{"formula": "tetragonal Ba2O6PbZr", "sg": "P4/mmm, no. 123", "xc": "SevenNet-0 (machine-learned potential)", "bulk modulus K [GPa]": 120}
{"formula": "dhcp Al", "case": "input structure in space group P63/mmc", "xc": "EAM (force field)", "bulk modulus K [GPa]": 72, "experiment": "Al (fcc, Fm-3m): bulk modulus 76 GPa (298 K, from elastic constants)"}
{"formula": "GaIn2N3", "sg": "P3m1", "xc": "PET-MAD-S 1.6 (machine-learned potential)", "bulk modulus K [GPa]": 151}
{"formula": "rhombohedral LiNO3", "sg": "R-3c, no. 167", "xc": "SevenNet-0 (machine-learned potential)", "bulk modulus K [GPa]": 40, "experiment": "bulk modulus 40 GPa"}
{"formula": "orthorhombic ordered Sn0.25Ge0.75S", "sg": "Cmmm, no. 65", "xc": "PET-OMAD-S (machine-learned potential)", "bulk modulus K [GPa]": 66}
{"formula": "BaCaTi2O6", "sg": "Cmcm", "xc": "MACE-MPA-0 (machine-learned potential)", "bulk modulus K [GPa]": 172}
{"formula": "rocksalt AsY", "xc": "PET-OMat-S (machine-learned potential)", "bulk modulus K [GPa]": 74}
{"formula": "cubic YZn", "sg": "Pm-3m, no. 221", "case": "constrained to the LaZn lattice", "xc": "LDA", "bulk modulus K [GPa]": 39, "experiment": "unstrained YZn (Pm-3m): bulk modulus 64.2 GPa (single crystal, from single-crystal elastic constants)"}
{"formula": "orthorhombic Co7W", "sg": "Pmm2, no. 25", "xc": "MACE-MPA-0 (machine-learned potential)", "bulk modulus K [GPa]": 218}
{"formula": "rhombohedral GeSSeSn", "sg": "R3m, no. 160", "xc": "SevenNet-l3i5 (machine-learned potential)", "bulk modulus K [GPa]": 32}
{"formula": "tetragonal NiO", "sg": "P42/mmc, no. 131", "xc": "PBEsol", "bulk modulus K [GPa]": 211, "experiment": "NiO (Fm-3m): bulk modulus 189 GPa"}
{"formula": "LiAg2Ga", "sg": "Fm-3m", "case": "on the lattice of LiAg2Al", "xc": "PET-MAD-S 1.6 (machine-learned potential)", "bulk modulus K [GPa]": 76}